r2SCAN run on low-temperature phase manganese bismuthide finished: density of states within about 0.2 eV of the Fermi level = 0.352 states/eV per atom, mean Fermi velocity = 6.987 10⁵ m/s, spin polarisation near the Fermi level = 21.46 %, largest spin moment on one atom = 4.067 μB; vs experiment: ordered moment = 3.5 μB (single crystal, for Mn, 300 K, single-crystal neutron diffraction)